Computed values

With PBEsol, we obtain for the (100) face of SnMg₂SrSi (space group I4mm, no. 107) (4.6 Å film) a work function of 3.21 eV.
Calculations on the (100) surface of Li4CuNCl2 (space group Immm) (9.0 Å film) with HISS yield a calculated smallest direct gap of 1.062 eV.
With r2SCAN, we obtain for the (110) face of IrTaSi (space group Pnma, no. 62) (8.1 Å film) a work function of 4.53 eV.
With revTPSS, we obtain for the Sn_{Ge}× defect (site 4 of 5) in ordered Sn₀.₁₂₅Ge₀.₈₇₅Se₀.₈₇₅Te₀.₁₂₅ (space group Pmm2, no. 25) (32-atom cell, from the pure elements) (remark: doubtful: it includes the strain energy of another functional's geometry) a formation energy of -0.23 eV.
Calculations on the (001) face of IrPTe (space group P2₁/c, no. 14) (12.1 Å film) with optPBE-vdW yield an electron affinity of 4.80 eV.
With BEEF-vdW, we obtain for the Co_{P}× defect in CoP₂O₇ (space group C2, no. 5) (30-atom cell) a net spin moment of the cell of 9 μB and a largest spin moment on one atom of 2.323 μB.
Calculations on the Fe_{Co} defect (site 2 of 3) in PtCo₄Mn₃ (space group P4̄m2, no. 115) (1 in 16) with PBEsol (remark: doubtful) yield a substitution energy of -0.29 eV.
Calculations on AuCaAs (space group P6₃mc, no. 186) with PET-OMAD-S (machine-learned potential) (remark: without LO-TO splitting) yield a highest zone-center phonon frequency of 221 cm⁻¹.
Calculations on the (112̄0) face of NiPdF₂ (space group R3̄m, no. 166) (5.7 Å film) with BLYP (remark: doubtful: it includes the strain energy of another functional's geometry) yield a surface energy of 0.46 J/m².
Calculations on NbTaCd₂O₇ (space group Cm, no. 8) with SevenNet-0 (machine-learned potential) yield a bulk modulus of 87 GPa.
With HSE06, we obtain for a neutral Ca-on-Al antisite (site 2 of 4) in BaCa3Al8 (space group P3m1) (36-atom cell) a density of states within about 0.4 eV of the Fermi level of 0.403 states/eV per atom.
With HISS, we obtain for the (112̄0) face of HgK₂Cs₂Sb₂ (space group R3̄m, no. 166) (15.2 Å film) (remark: doubtful: it includes the strain energy of another functional's geometry) a surface energy of 0.21 J/m².
Calculations on the N_{C}× defect in NbZr₂CN₂ (space group I4/mmm, no. 139) (30-atom cell) with r2SCAN yield a mean outward shift of the defect site's first shell of neighbours of 0.040 Å and a largest shift of a host atom of 0.089 Å.
Calculations on the (100) surface of AuSn (space group Pnma) (4.3 Å film) with LDA yield a density of states within about 0.2 eV of the Fermi level of 0.509 states/eV per atom.
Calculations on the S_{Se} defect (6-fold site) in As₈Se₃ (space group R3̄m, no. 166) (1 in 12) with LDA yield a density of states within about 0.4 eV of the Fermi level of 0.120 states/eV per atom.
With PBEsol, we obtain for the V_{Na}× defect in BiNaK₂ (space group P6₃/mmc, no. 194) (32-atom cell) (remark: doubtful: the moment doesn't fit the electron count, so bands are partly filled on this k-mesh) a calculated gap between filled and empty levels of 0.000 eV.
With BEEF-vdW, we obtain for Zn substituting for Mg (next to 4 Au, 4 Ir and 6 Mg) in Mg3IrAu2 (space group P4/mmm) (1 in 12) a density of states within about 0.4 eV of the Fermi level of 0.302 states/eV per atom.
With PET-OMat-S (machine-learned potential), we obtain for the Ba_{K} defect in orthorhombic NbKO₃ (1 in 6) a substitution energy of -1.97 eV.
With SOGGA, we obtain for the Sb_{Co} defect in melilite CoSr₂Ge₂O₇ (1 in 4) a net spin moment of the cell of 8.074 μB and a largest spin moment on one atom of 2.416 μB.
With PBEsol, we obtain for the (110) face of Fe₃Ta₂Zr (space group P4/mmm, no. 123) (8.6 Å film) a work function of 4.33 eV.
Calculations on the V_{Ir}× defect in Ni₅Ir (space group Amm2, no. 38) (36-atom cell) with PBEsol+DMFT yield a largest lasting moment of a d shell in the paramagnet of 0.416 μB and a largest instantaneous moment of a d shell of 1.064 μB.
With HSE06, we obtain for a neutral O interstitial in V6WO12 (space group R-3) (38-atom cell) a net spin moment of the cell of 22 μB and a largest spin moment on one atom of 1.643 μB.
Calculations on the (110) face of Al₂AgV (space group P4/mmm, no. 123) (3.9 Å film) with HSE12s yield a density of states within about 0.2 eV of the Fermi level of 0.167 states/eV per atom.
Calculations on a sheet of HfZrTi2Se8 (space group C2/m) (1 layer) with rev-vdW-DF2 (remark: doubtful: it includes the strain energy of another functional's geometry) yield a formation energy of -1.17 eV per atom.
Calculations on the V_{P}× defect (site 3 of 4) in Al₇P₄As₂Sb (space group R3m, no. 160) (56-atom cell, from the pure elements) with HSE06 (remark: doubtful: it includes the strain energy of another functional's geometry) yield a formation energy of 4.40 eV.
With mBEEF, we obtain for the (001) face of SnGe₂ (space group I4₁/amd, no. 141) (18.0 Å film, hydrogen-capped) (remark: doubtful: it includes the strain energy of another functional's geometry) a surface energy relative to the bulk and H2 molecules of 0.393 J/m².
With BLYP, we obtain for the Bi_{Ge} defect (site 2 of 2) in ordered Sn₀.₂₅Ge₀.₇₅O₂ (space group C2, no. 5) (1 in 6) (remark: doubtful: it includes the strain energy of another functional's geometry) a substitution energy of 2.68 eV.
With PET-OMAD-S (machine-learned potential), we obtain for TiCaO₃ (space group R3̄, no. 148) a volume of 11.9 Å³ per atom. In experiments on TiCaO3 (Pnma), the volume is 11.17 Å³/atom (298 K, diffraction).
Calculations on the (001) face of B19 PtV (4.7 Å film) with r2SCAN+SOC yield a calculated band gap of 0.00 eV.
Calculations on the Mo_{Te}× defect (site 2 of 4) in MoTiW₂Te₈ (space group P6̄m2, no. 187) (36-atom cell, from the pure elements) with r2SCAN-L (remark: doubtful: it includes the strain energy of another functional's geometry) yield a formation energy of 3.46 eV.
With r2SCAN, we obtain for the (110) face of Al₅ZnCo₄ (space group P4/mmm, no. 123) (4.0 Å film) a work function of 4.73 eV.
Calculations on the V_{Te}× defect (6-fold site) in ordered BiSbSe₁.₅Te₁.₅ (space group C2/m, no. 12) (30-atom cell) with PBEsol+D3(BJ) yield a calculated gap between filled and empty levels of 0.000 eV.